wurtzite mercury telluride by HSE06 => calculated VBM–CBM gap 0.00 eV [experiment: HgTe (F-43m): band gap = 0 eV (a semimetal, at an unstated temperature)]
cubic tungsten trisulfide in #221 by GGA-PBE => ΔE_f -0.01 eV per atom